DFT results

Ni₂Pd (P3̄m1) by EAM (force field) (remark: without LO-TO splitting) -> maximum zone-center phonon frequency (no LO-TO splitting) 259 cm^-1
STeW, sheet, in-plane strain: -0.5%, biaxial by Stillinger-Weber (force field) (remark: without LO-TO splitting) -> maximum zone-center phonon frequency (no LO-TO splitting) 484 cm^-1
hexagonal MoSi₂ by PET-OMAD-S (machine-learned potential) (remark: without LO-TO splitting) -> maximum zone-center phonon frequency (no LO-TO splitting) 403 cm^-1; vs experimental value: MoSi2 (I4/mmm): highest zone-centre phonon 440 cm⁻¹ (Raman scattering)
AlAs₄B₃ (P4̄3m) by LDA (remark: without LO-TO splitting) -> maximum zone-center phonon frequency (no LO-TO splitting) 649 cm^-1
Cs2LiBiBr6 (Fm-3m), +1% uniaxial strain along [111], other dimensions held by PBEsol (remark: without LO-TO splitting) -> maximum zone-center phonon frequency (no LO-TO splitting) 202 cm^-1
PdPt₂ (P3̄m1) by PBEsol (remark: without LO-TO splitting) -> maximum zone-center phonon frequency (no LO-TO splitting) 200 cm^-1
I₃PbTl (Pm3̄m), under an applied pressure of 6 GPa by MS2 (remark: without LO-TO splitting) -> maximum zone-center phonon frequency (no LO-TO splitting) 156 cm^-1
Pb4NF4Cl (Cm) by rVV10 (remark: without LO-TO splitting) -> maximum zone-center phonon frequency (no LO-TO splitting) 555 cm^-1
ordered Si₀.₅Sn₀.₅ (Pmma), (001) in-plane biaxial strain of -0.75% by PET-MAD-S 1.6 (machine-learned potential) (remark: without LO-TO splitting) -> maximum zone-center phonon frequency (no LO-TO splitting) 437 cm^-1
SnBi2Sb2Te7 (P-3m1), at 0.5 GPa by PET-OMat-S+D3(BJ) (machine-learned potential) (remark: without LO-TO splitting) -> maximum zone-center phonon frequency (no LO-TO splitting) 156 cm^-1
Ca₃F₈Zn (Cmmm) by AM05 (remark: without LO-TO splitting) -> maximum zone-center phonon frequency (no LO-TO splitting) 400 cm^-1
AsBGaSb (R3m) by PET-OMAD-S (machine-learned potential) (remark: without LO-TO splitting) -> maximum zone-center phonon frequency (no LO-TO splitting) 681 cm^-1
BiK₂S₄Sb (C2/m) by PET-OMat-S (machine-learned potential) (remark: without LO-TO splitting) -> maximum zone-center phonon frequency (no LO-TO splitting) 246 cm^-1
Al₂NP (P3m1) by PET-OMAD-S (machine-learned potential) (remark: without LO-TO splitting) -> maximum zone-center phonon frequency (no LO-TO splitting) 655 cm^-1
O₄SiZr (Cmmm) by MACE-MPA-0 (machine-learned potential) (remark: without LO-TO splitting) -> maximum zone-center phonon frequency (no LO-TO splitting) 804 cm^-1; vs experimental value: O4SiZr (zircon, tetragonal, I41/amd): highest zone-centre phonon 1008 cm⁻¹ (Raman spectroscopy)
BN (P-6m2), +4.5% biaxial strain in the (0001) plane, other dimensions held by r2SCAN+rVV10 (remark: without LO-TO splitting) -> maximum zone-center phonon frequency (no LO-TO splitting) 1133 cm^-1; vs experimental value: unstrained BN (hexagonal, AA' stacking, P63/mmc): highest zone-centre phonon 1366 cm⁻¹ (Raman spectroscopy)
F₂HLi (R3̄m), (0001) in-plane biaxial strain of -2% by PBE (remark: without LO-TO splitting) -> maximum zone-center phonon frequency (no LO-TO splitting) 1656 cm^-1
As₆GaIn₅ (P31m) by PBEsol (remark: without LO-TO splitting) -> maximum zone-center phonon frequency (no LO-TO splitting) 240 cm^-1
HgNi₂Si (P4/mmm), under an applied pressure of 12 GPa by PET-OMat-S (machine-learned potential) (remark: without LO-TO splitting) -> maximum zone-center phonon frequency (no LO-TO splitting) 352 cm^-1
In5P4As (I-4) by GFN1-xTB (tight binding) (remark: without LO-TO splitting) -> maximum zone-center phonon frequency (no LO-TO splitting) 348 cm^-1
δ1-MoN, (101̄0) in-plane biaxial strain of -3% by SevenNet-0 (machine-learned potential) (remark: without LO-TO splitting) -> maximum zone-center phonon frequency (no LO-TO splitting) 430 cm^-1
TiAl (Cmmm), on the lattice of MoAl by PBEsol (remark: without LO-TO splitting) -> maximum zone-center phonon frequency (no LO-TO splitting) 382 cm^-1
CdSnPSb (R3m) by PBE+D3(BJ) (remark: without LO-TO splitting) -> maximum zone-center phonon frequency (no LO-TO splitting) 303 cm^-1
alpha-quartz O₂Si (P3₁21), under an applied pressure of 10 GPa by PET-MAD-S 1.6 (machine-learned potential) (remark: without LO-TO splitting) -> maximum zone-center phonon frequency (no LO-TO splitting) 1132 cm^-1; vs experimental value: O2Si (P3221) at ambient pressure: highest zone-centre phonon 1157 cm⁻¹ (1.5 K, infrared reflectivity fit)
ordered Cd₀.₅Zn₀.₅O (P3m1), ε_[0001] = -3%, uniaxial by SevenNet-l3i5 (machine-learned potential) (remark: without LO-TO splitting) -> maximum zone-center phonon frequency (no LO-TO splitting) 524 cm^-1
WO3 (Pm-3m), +1% biaxial strain in the (001) plane by PBE (remark: without LO-TO splitting) -> maximum zone-center phonon frequency (no LO-TO splitting) 545 cm^-1
CsH2PO4 (P21), -2.4% biaxial strain in the (001) plane, other dimensions held by r2SCAN (remark: without LO-TO splitting) -> maximum zone-center phonon frequency (no LO-TO splitting) 2784 cm^-1; vs experimental value: unstrained CsH2PO4 (P21): highest zone-centre phonon 2680 cm⁻¹ (80 K, Raman)
Cs₂F₆Pb (Fm3̄m), same cell size and shape as Cs₂GeF₆ by PBE (remark: without LO-TO splitting) -> maximum zone-center phonon frequency (no LO-TO splitting) 473 cm^-1
Ba₂F₈PbSn (P4mm) by PET-MAD-S 1.6+D3(BJ) (machine-learned potential) (remark: without LO-TO splitting) -> maximum zone-center phonon frequency (no LO-TO splitting) 475 cm^-1
ordered In₀.₅Ga₀.₅As (P3m1) by r2SCAN (remark: without LO-TO splitting) -> maximum zone-center phonon frequency (no LO-TO splitting) 246 cm^-1
ordered Sn₀.₅Ge₀.₅SSe (Pm) by LDA (remark: without LO-TO splitting) -> maximum zone-center phonon frequency (no LO-TO splitting) 333 cm^-1
NbCrN2 (P3m1) by PBE (remark: without LO-TO splitting) -> maximum zone-center phonon frequency (no LO-TO splitting) 595 cm^-1